Simulation summary

We ran r2SCAN on trigonal Cd₃HgSTe₃ in P3m1 (remark: doubtful: the gap is so narrow that the bands may be inverted) and found that its hole mass (harmonic mean over directions) is 0.117 m_e. When orthorhombic YZn₂ in Imma is calculated with OFR2, the density of states within about 0.4 eV of the Fermi level is 0.631 states/eV per atom. We ran TASK on tetragonal Ge₂SiC in P4̄m2 (+1.5% strain applied along the [110] axis) and found that its theoretical band gap is 0.00 eV. We ran r2SCAN on rhombohedral KRb₂Cu₃As₂ in R3̄m and found that its hole mass (harmonic mean over directions) is 1.093 m_e and its highest zone-centre vibration of the computed cell is 287.2 cm⁻¹. We ran PET-OMat-S (machine-learned potential) on In5P2As2Sb in I-4m2 and found that its volume is 29.6 Å³/atom. We ran PBEsol on orthorhombic LaAlO₃ (lanthanum aluminate) in Imma and found that its volume is 10.8 Å³/atom. When LaAlO3 (Pm-3m) is measured, the volume is 11.08 Å³/atom (diffraction). When rhombohedral V₂Se₃ in R3̄c is calculated with HSE06 (remark: not the ground state; doubtful), the density of states within about 0.2 eV of the Fermi level is 0.419 states/eV per atom. When Hf3SiO8 in I-42m (on the lattice of Hf3GeO8) is calculated with DD-RSH-CAM, the theoretical smallest direct gap is 7.622 eV. When Hf2C in P-31m (on the lattice of Ta2C) is calculated with HSE06 (remark: without LO-TO splitting), the highest zone-center phonon is 713 cm-1. When trigonal HgPbSe in P3m1 is calculated with PBEsol (remark: without LO-TO splitting), the highest zone-center phonon is 104 cm-1. When monoclinic Cd₅ZnSeS₃Te₂ in Cm is calculated with PBEsol, the hole mass (harmonic mean over directions) is 0.208 m_e, the shear modulus (Hill average) is 16.88 GPa, the Young's modulus (Hill average) is 45.79 GPa, the highest zone-centre vibration of the computed cell is 293.1 cm⁻¹, the energy of mixing from Cd5ZnSe4Te2 and Cd5ZnS4Te2 in the Cm structure is -0.908 meV/atom and the Poisson's ratio (Hill average) is 0.356. We ran rVV10 on rhombohedral HfSeH₂ in R3̄m (biaxially strained by -3% in the (0001) plane) and found that its energy relative to the unstrained cell is 18.41 meV/atom and its mean in-plane stress, positive in tension is -7.903 GPa.